Computed values

Nb4ZnSnC2 [No. 187], (11-20) slab, 4.8 Å slab by GGA-PBEsol => work function Φ 3.96 eV
2H-zinc selenide, Pt atom occupying a Zn lattice site (PtZn), substitution level 1/18 by GGA-PBEsol => net spin magnetic moment per cell 1.97 μB, maximum site-projected spin moment 0.724 μB
InGaS3 [No. 169], Hf atom occupying an In lattice site (HfIn), substitution level 1/6 by r²SCAN => net spin magnetic moment per cell 1 μB, maximum site-projected spin moment 0.262 μB
OsSbTe [No. 14], (001) slab, 9.2 Å slab by HSE03 => theoretical E_g 0.00 eV
Ti2Au3 [No. 129], (100) slab, 6.7 Å slab by GGA-PBEsol => work function Φ 4.15 eV
LuScO3 [P63/mmc], La substituting for Sc, 1 in 6 by mBEEF (remark: doubtful: the cell isn't fully relaxed) => ΔE_sub 1.16 eV
TiIrCuAl6 [P4mm] by GGA-PBEsol => density of states within about 0.4 eV of the Fermi energy 0.443 states/eV per atom
CrHfCN [P4/mmm], F substituting for C, 1 in 8 by r²SCAN (remark: doubtful: it includes the strain energy of another functional's geometry) => ΔE_sub -2.67 eV
Mg3BN3 [P63/m], (0001) surface, 11.2 Å film by PBEsol+D3(BJ) => ionization potential (IP) 4.85 eV
CsTl2NbTe4 [No. 121], (100) slab, 20.5 Å slab by HISS => electron affinity (EA) 3.73 eV
HfTaSe2Te2 [No. 8], 2D sheet, 1-layer-thick film by GAM (remark: doubtful: it includes the strain energy of another functional's geometry) => ΔH_f -0.29 eV atom⁻¹
Sr3ScTi2O9 [No. 164] by r²SCAN => lattice parameter along the a axis 5.615 angstrom, c 6.887 angstrom
orthorhombic LaFeO3 [Pnma] by HSE => density of states within about 0.4 eV of the Fermi energy 0.000 states/eV per atom, maximum site-projected spin moment 4.188 μB [experiment: ordered moment 4.65 μB (for Fe, 43 K, neutron powder diffraction)]
ZrP2O6F2 [No. 164], 2D sheet, 1-layer-thick film by r²SCAN+D3(BJ) => ionization potential (IP) 8.36 eV
Cs2TlAs [No. 11], (010) slab, 9.9 Å slab by SCAN => ionization potential (IP) 2.38 eV
PdSnS4 [No. 12], neutral Sn-on-Pd antisite defect (SnPd), 36-atom cell, chemical potentials of the pure elements by SevenNet-l3i5+D3(BJ) (machine-learned potential) => formation energy E_f -0.62 eV